First-principles data

ordered CsTaSe1.5S1.5 (No. 156), SL with (m, n) = (2, 2) / PET-OMat-S (machine-learned potential) / cell volume per atom 31 A^3/atom
beta-SrSi2 / DFT (PBE) / ΔE_f -0.4 eV atom⁻¹; vs measured: formation enthalpy -120.9 kJ/mol, or -0.4177 eV/atom (298 K, Knudsen effusion mass spectrometry and weight loss)
AuAgInSn (Pmm2), 1 + 1 superlattice / DFT (PBE) / average DOS within approximately ±0.4 eV of the Fermi level 0.335 states/eV per atom
Pd2Fe2CoPtNi2 (No. 47), SL with (m, n) = (1, 1) / DFT (PBE) / ρ 11.10 g cm⁻³ / average nearest-neighbour interatomic distance 2.591 Å / lattice constant a 3.645 Å / b lattice parameter 3.741 Å / lattice constant c 7.637 Å / average distance d_avg from Pt to the 12 nearest atoms 2.678 Å
ordered Ge0.5Sn0.5S0.5Se0.5 (No. 123) / DFT (PBE) / cell volume per atom 24 A^3/atom
Al4P2AsSb (Cm) / PET-OMAD-S (machine-learned potential) / cell volume per atom 23 A^3/atom
TaS2, sheet, two layers, turned 180°, S over S / r2SCAN+rVV10 / average DOS within approximately ±0.2 eV of the Fermi level 0.504 states/eV per atom
ordered Ta0.5Nb0.5C (No. 164) / DFT (PBE) / cell volume per atom 11 A^3/atom
ErSc (No. 187) / DFT (PBEsol) / cell volume per atom 26 A^3/atom
Ti2TaNbMo4 (P21/m), 2 + 2 superlattice / DFT (PBE) / theoretical E_gap 0.0 eV
ordered Ba0.5Sr0.5Cd2As2 (No. 164), SL with (m, n) = (1, 1) / DFT (r2SCAN) / ΔE_f -0.8 eV atom⁻¹
MoTe2, 2D sheet, 2L, parallel orientation, Te eclipsing Te / r2SCAN+rVV10 / ionization energy 5.0 eV
NbSSe, 2D sheet, parallel-stacked bilayer, Se on top of S / DFT-LDA (remark: doubtful) / electron work function 6.1 eV
BiSbSe2Te, 2D sheet, parallel-stacked bilayer, Se on top of Te / PBE+D3(BJ) / conduction band minimum below the vacuum level 4.7 eV
InAlAs2 (Pmc21) / DFT (PBEsol) / cell volume per atom 25 A^3/atom
GaAlSb2 (P3m1) / DFT (PBEsol) / cell volume per atom 29 A^3/atom
PtO2, 2D sheet, bilayer, parallel stacking, O above subsurface O / DFT (PBE) / ionization energy 6.9 eV
Hf2PdZn (P4/mmm) / DFT (PBE) / average DOS within approximately ±0.4 eV of the Fermi level 0.766 states/eV per atom
InTe, 2D sheet, 2L, θ = 0°, Te-over-hollow registry / r2SCAN+D3(BJ) / theoretical E_g^dir 1.424 eV
L21 VCo2Sn / rSCAN / highest spin magnetic moment among all atomic sites 1.159 μB
LaTaO4 (No. 15) / SCAN (remark: doubtful) / hole effective mass m_h* harmonically averaged over directions 2.056 m₀
FeCoNi (No. 25), SL with (m, n) = (1, 1) / PET-OMat-S (machine-learned potential) / bulk modulus B 125 GPa; vs measured: FeCoNi (alloy, Fm-3m): bulk modulus 177 GPa (from single-crystal sound velocities)
HfZr2MoN4 (No. 8) / SCAN / average DOS within approximately ±0.4 eV of the Fermi level 0.451 states/eV per atom
SrGaSi (No. 53), SL with (m, n) = (2, 2) / DFT (r2SCAN) / ρ 4.312 g cm⁻³ / average nearest-neighbour interatomic distance 2.688 Å / lattice constant a 4.467 Å / b lattice parameter 8.775 Å / lattice constant c 14.57 Å / average distance d_avg from Si to the 3 nearest atoms 2.487 Å
ordered In0.5Ga0.5S0.5Se0.5, 2D sheet, parallel-stacked bilayer, Se on top of Ga / PBE+D3(BJ) / binding energy per unit area between the two layers 0.286 J/m2
ordered Hf0.5Ti0.5Si (No. 65) / r2SCAN+rVV10 / ΔE_f -0.5 eV atom⁻¹
ZrSnS2TeSe (No. 156), SL with (m, n) = (1, 1) / PBE+D3(BJ) / ΔE_f -0.9 eV atom⁻¹
Ti2TaAlC2 (P63/mmc) / DFT (PBE) / average DOS within approximately ±0.4 eV of the Fermi level 0.347 states/eV per atom
Pb2Si2CGe3 (No. 25) / DFT (PBEsol) / cell volume per atom 23 A^3/atom
Ni3SeS (No. 146), SL with (m, n) = (1, 1) / PET-OMat-S (machine-learned potential) / ΔE_f -0.3 eV atom⁻¹
WSeTe, 2D sheet, parallel-stacked bilayer, Te on top of Se / rev-vdW-DF2 (remark: doubtful) / conduction band minimum below the vacuum level 4.7 eV
ordered In0.5Al0.25Ga0.25P (No. 7), SL with (m, n) = (2, 2) / DFT (PBE) / ρ 3.967 g cm⁻³ / average nearest-neighbour interatomic distance 2.429 Å / lattice constant a 7.031 Å / b lattice parameter 8.104 Å / lattice constant c 7.013 Å / lattice angle β of the conventional cell 109.4 deg